{"formula": "molybdenum hemicarbide", "sg": "P3̄m1", "case": "keeping the Ta₂C lattice", "xc": "r2SCAN meta-GGA", "mean nearest-neighbour distance [Å]": 2.155, "avg. NN distance at the Mo site (3 neighbors) [Å]": 2.155}
{"formula": "MoSi", "sg": "Pm3̄m", "xc": "DFT (PBEsol)", "remark": "without LO-TO splitting", "highest phonon wavenumber at q = 0 (without LO–TO splitting) [cm-1]": 289}
{"formula": "PrYO₂", "sg": "R3̄m", "xc": "TM", "V/N [Å³ per atom]": 19.7}
{"formula": "AgSnSb", "sg": "F4̄3m", "case": "uniaxially strained by +0.75% along [001]", "xc": "vdW-DF2", "computed E_gap [eV]": 0.00}
{"formula": "Sn₆SiO₈", "sg": "F4̄3m", "case": "[110]–[001] shear strain: +2.25%", "xc": "SevenNet-0+D3(BJ) (machine-learned potential)", "strain energy [meV per atom]": -0.396, "σ_shear [GPa]": 0.491}
{"formula": "AuInTe4", "sg": "C2/m", "case": "-3% biaxial strain in the (001) plane", "xc": "DFT-LDA", "DOS near E_F (about ±0.2 eV) [states/eV per atom]": 0.452}
{"formula": "Au₃Ga₃S₃Te₂Se", "sg": "P31m", "xc": "r²SCAN+D3(BJ)", "crystallographic density D_x [g cm⁻³]": 7.084, "mean nearest-neighbour distance [Å]": 2.444, "a [Å]": 6.468, "c lattice constant [Å]": 7.960, "avg. NN distance at the Au site (4 neighbors) [Å]": 2.594}
{"formula": "CuAl", "sg": "Pmma", "xc": "r2SCAN meta-GGA", "crystallographic density D_x [g cm⁻³]": 5.790, "mean nearest-neighbour distance [Å]": 2.570, "a [Å]": 4.263, "b-axis lattice constant [Å]": 2.725, "c lattice constant [Å]": 4.470, "avg. NN distance at the Cu site (12 neighbors) [Å]": 2.637, "expt.": "CuAl (body-centered orthorhombic): density = 5.13 g/cm³"}
{"formula": "Ca2La4Sn2CN", "sg": "I4/mmm", "xc": "HISS", "V/N [Å³ per atom]": 26.5}
{"formula": "Ti₃MoNi₂", "sg": "P4/mmm", "xc": "DFT (PBEsol)", "V/N [Å³ per atom]": 13.9}
{"formula": "RbAg₃Te₂", "sg": "P3̄m1", "case": "biaxial ε_∥ = -0.8%, (0001) plane", "xc": "MACE-MPA-0 (machine-learned potential)", "remark": "doubtful: it relaxed to a cell whose proportions differ from the given one's by over 8%", "V/N [Å³ per atom]": 38.0, "expt.": "unstrained RbAg3Te2 (C2/m): volume = 28.47 Å³/atom (diffraction)"}
{"formula": "La₂YLuPSbBi₂", "sg": "Pm", "xc": "PET-OMAD-S (machine-learned potential)", "bulk elastic modulus [GPa]": 54}